According to PBE, Ga2AlP3 in No. 119 has a V/N of 21 Å³ per atom.
At the MACE-MPA-0 (machine-learned potential) level, Pb2CoSe2Te in No. 156 shows a V/N of 25 Å³ per atom.
According to PET-OMat-S (machine-learned potential), Mn2PtNi in No. 47 has a V/N of 14 Å³ per atom.
According to rev-vdW-DF2, orthorhombic germanium(II) sulfide (+2.4% biaxial strain parallel to (100)) has a V/N of 22 Å³ per atom. When unstrained GeS (Pnma) is measured, the volume is 20.48 Å³/atom (diffraction).
At the PBEsol level, rutile tin(IV) oxide in No. 136 (+1% biaxial strain parallel to (001)) shows a V/N of 12 Å³ per atom. Measurements on unstrained SnO2 (P42/mnm) find a volume of 11.97 Å³/atom (diffraction).
At the PBEsol+D3 level, Mg2Zn3O5 in No. 160 (-3% uniaxial strain parallel to [0001]) shows a V/N of 12 Å³ per atom.
At the PET-OMAD-S+D3(BJ) (machine-learned potential) level, indium(II) telluride in No. 12 (remark: doubtful: it relaxed to a cell whose proportions differ from the given one's by over 8%) shows a V/N of 28 Å³ per atom. As measured, InTe (Fm-3m) has a volume of 29.22 Å³/atom (diffraction).
According to LDA, In3Al3N4P2 in No. 156 has a V/N of 16 Å³ per atom.
At the PET-OMat-S (machine-learned potential) level, CsP2BiSe6 in No. 4 shows a V/N of 32 Å³ per atom.
According to PBE, hexagonal cadmium monosulfide has a V/N of 26 Å³ per atom. Experimentally, CdS (P63mc) has a volume of 25.12 Å³/atom (diffraction).
At the PET-OMAD-S (machine-learned potential) level, CaHgGeSb2 in No. 187 (-0.8% biaxial strain parallel to (0001)) shows a V/N of 29 Å³ per atom.
At the PBEsol level, GaAlSb2 in No. 156 shows a V/N of 29 Å³ per atom.
At the MS2 level, NbMo in No. 221 shows a V/N of 16 Å³ per atom.
At the GFN1-xTB (tight binding) level, SnSi5C6 in No. 156 (pressure: 6 GPa) shows a V/N of 11 Å³ per atom.
According to PET-MAD-S 1.6 (machine-learned potential), HfNbCN in No. 160 (-0.5% uniaxial strain parallel to [0001]) has a V/N of 12 Å³ per atom.
According to PBEsol, Zr3Si3N8 in No. 166 (+1.5% uniaxial strain parallel to [11-20]) has a V/N of 11 Å³ per atom.
According to PET-OMat-S (machine-learned potential), In2PSb in No. 160 has a V/N of 31 Å³ per atom.
At the PBE level, HfZrCu6B in No. 99 shows a V/N of 14 Å³ per atom.
At the GFN1-xTB (tight binding) level, GeSi5 in No. 12 (-3% uniaxial strain parallel to [010]) shows a V/N of 22 Å³ per atom.
According to SevenNet-l3i5 (machine-learned potential), layered LiTiS2 in P-3m1 has a V/N of 16 Å³ per atom. When it is measured, the volume is 16.03 Å³/atom (diffraction).
According to MACE-MPA-0 (machine-learned potential), NbZr2Ta5Si4 in Cmm2 has a V/N of 17 Å³ per atom.
According to LDA, SnZnSSe in No. 160 has a V/N of 23 Å³ per atom.
At the MACE-MPA-0 (machine-learned potential) level, CdO in Fm-3m shows a V/N of 14 Å³ per atom. In the lab, it shows a volume of 12.94 Å³/atom (diffraction).
At the PBEsol level, Pb2InVO6 in No. 123 shows a V/N of 13 Å³ per atom.
According to r2SCAN, LaNiSnH2 in No. 194 (+1.5% uniaxial strain parallel to [0001]) has a V/N of 15 Å³ per atom.
At the r2SCAN+rVV10 level, Ge2Sb2O5 in No. 164 shows a V/N of 14 Å³ per atom.
According to PBE, gamma-nickel (NSP calculation) has a V/N of 11 Å³ per atom. In the lab, Ni (Fm-3m) shows a volume of 10.94 Å³/atom (293 K, diffraction).
According to MACE-MPA-0 (machine-learned potential), SbNbTe4 in No. 65 (remark: doubtful: it relaxed to a cell whose proportions differ from the given one's by over 8%) has a V/N of 34 Å³ per atom.
At the MACE-MPA-0 (machine-learned potential) level, SnPb2Se2Te in Immm shows a V/N of 31 Å³ per atom.
According to MACE-MPA-0+D3(BJ) (machine-learned potential), PTaO4 in No. 65 has a V/N of 10 Å³ per atom.
According to rigid-ion Morse (force field), titanium(IV) oxide in No. 154 (remark: doubtful) has a V/N of 19 Å³ per atom. When TiO2 (P42/mnm) is measured, the volume is 10.41 Å³/atom (diffraction).
At the EAM (force field) level, B2 cobalt monoaluminide (+0.5% biaxial strain parallel to (001)) shows a V/N of 13 Å³ per atom.